Q: What does PW91 give for Si3 Sn5 (#215) (remark: doubtful: it includes the strain energy of another functional's geometry)?
A: The ΔE_mix vs. Fd-3m Si and Fd-3m Sn is 144.5 meV per atom.

Q: What does HSE06@PBE give for Ge2SSe (P21/m)?
A: The theoretical band gap is 1.52 eV.
Experiment gives Ge2SSe (alloy, Pnma) a band gap of 1.28 eV (optical absorption).

Q: What does HSE06@PBE give for Ge1 N4 Si2 (#6)?
A: The theoretical band gap is 5.24 eV.

Task: estimate the DFT (r2SCAN) result for the Cd1 Pt2 Zn1(1 1 0) surface (#123) (8.2 Å film).
Answer: specific surface energy 1.50 J/m^2

Task: estimate the DFT (r2SCAN) result for the N3 Ti2 Zr1(1 0 0) surface (#12) (19.6 Å film).
Answer: electronic density of states near the Fermi level (within about 0.2 eV) 0.373 states/eV per atom

Q: What does DFT-PBE give for the (100) surface of LaNi2Ge2 (I4/mmm) (8.3 Å film)?
A: The electron work function is 3.86 eV.

Q: What does DFT-PBEsol give for a sheet of InGaSe2?
A: The unit cell dimension a is 3.875 Å, the unit cell dimension b is 10.48 Å and the vertical distance between the top and bottom atoms is 3.440 Å.

Task: estimate the DFT-PBE result for the rock-salt PbTe(0 0 1) surface (9.8 Å film).
Answer: specific surface energy 0.20 J/m^2

Task: estimate the DFT-PBE result for a neutral C vacancy defect (Vac_C) in C1 Ta1 (#194) (32-atom cell).
Answer: mean radial displacement of the defect's first coordination shell (positive outward) -0.012 Å and maximum displacement of a host atom from its unrelaxed position 0.102 Å

Q: What does r2SCAN+D3(BJ) give for Bi5 Sb1 Te9 (#8)?
A: The atomic volume is 34.7 Å3/atom.

Task: estimate the PET-OMat-S (machine-learned potential) result for Ag3 Al1 Co8 Ta4 (#139).
Answer: enthalpy of formation -0.02 eV per atom

Q: What does PBE+D3(BJ) give for alpha-Ga2O3 (#167)?
A: The atomic volume is 10.1 Å3/atom.
Experiment gives Ga2O3 (C2/m) a volume of 10.44 Å³/atom (273 K, diffraction).

Task: estimate the DFT-PBE result for the (100) surface of SrPd2As2 (I4/mmm) (6.7 Å film).
Answer: electron work function 3.89 eV

Task: estimate the PBE+D3(BJ) result for Cd1 Cl8 Li2 Na4 (#139) (remark: doubtful: it includes the strain energy of another functional's geometry).
Answer: enthalpy of formation -1.78 eV per atom

Task: estimate the DFT (LDA) result for the (11-20) surface of MnCoSeTe (P3m1) (8.0 Å film) (remark: doubtful).
Answer: magnetic moment per atom 0.94 μB/atom

Task: estimate the DFT-PBEsol result for the Ge1 Si2(1 0 0) surface (#12) (11.7 Å film, hydrogen-capped).
Answer: theoretical band gap 0.86 eV

Q: What does TPSS give for Ba2 Fe1 Nb1 O6 (#25) (remark: not the ground state)?
A: The atomic volume is 13.6 Å3/atom.

Q: What does PBE+D3 give for a two-dimensional structure of Ga1 In1 S2 (#160) (1 layer) (remark: doubtful)?
A: The EA is 4.25 eV.

Q: What does HSE06@PBE give for Ge3 Si1 (#12)?
A: The theoretical band gap is 0.92 eV.

Q: What does optB88-vdW give for Hf1 Se3 Te1 Zr1 (#11) (remark: doubtful: it includes the strain energy of another functional's geometry)?
A: The enthalpy of formation is -1.29 eV per atom.

Task: estimate the vdW-DF result for the (100) surface of TiNbO4 (Cmmm) (9.9 Å film) (remark: doubtful: it includes the strain energy of another functional's geometry).
Answer: specific surface energy 0.89 J/m^2

Q: What does DFT-PBEsol give for the neutral H interstitial (H_i) in Al1 Ga1 P2 (#115) (32-atom cell)?
A: The maximum displacement of a host atom from its unrelaxed position is 0.876 Å.

Q: What does DFT-PBEsol give for Bi1 Cs1 F4 (#166)?
A: The atomic volume is 19.6 Å3/atom.

Q: What does MS2 give for a neutral Si-on-Ni antisite defect (Si_Ni) in Ni1 Si2 (#225) (24-atom cell, Si-rich) (remark: doubtful: it includes the strain energy of another functional's geometry)?
A: The energy of formation is 2.49 eV.

Q: What does DFT-PBEsol give for Ba replacing Sr (Ba_Sr) in alpha-SrSi2 (12.5% Ba)?
A: The theoretical occupied-unoccupied gap is 0.000 eV.

Task: estimate the DFT-PBE result for a neutral O vacancy defect (Vac_O) in beta-TaNO (#14) (24-atom cell).
Answer: mean radial displacement of the defect's first coordination shell (positive outward) 0.024 Å and maximum displacement of a host atom from its unrelaxed position 0.122 Å

Q: What does DFT (r2SCAN) give for a substitutional Nb dopant (Nb_Ta) in Ta (#229) (1 in 32)?
A: The electronic density of states near the Fermi level (within about 0.4 eV) is 1.292 states/eV per atom.

Task: estimate the SevenNet-0+D3(BJ) (machine-learned potential) result for As replacing Se (As_Se) (site 2 of 2) in Ga2 S1 Se1 (#156) (1 in 8).
Answer: ΔE_sub 1.21 eV

Q: What does DFT (r2SCAN) give for B4 Nb1 Zr1 (#71) (remark: doubtful: it includes the strain energy of another functional's geometry)?
A: The E_mix (ref. ZrB2 and NbB2, both P6/mmm) is 2.270 meV per atom.

Task: estimate the DFT-PBEsol result for InGaSb2 (P3m1).
Answer: softest optical mode frequency at q = 0 (negative if unstable) 30.99 cm-1

Q: What does TPSS give for O2 Zr1 (#29) (remark: doubtful: it includes the strain energy of another functional's geometry)?
A: The enthalpy of formation is -3.50 eV per atom.
In experiments on O2 Zr1 (monoclinic, P21/c), the formation enthalpy is -261.5 kcal/mol (298 K).

Q: What does DFT-PBEsol give for B replacing C (B_C) (site 2 of 2) in C1 Ge2 Si3 (#8) (16.7% B)?
A: The electronic density of states near the Fermi level (within about 0.4 eV) is 0.126 states/eV per atom.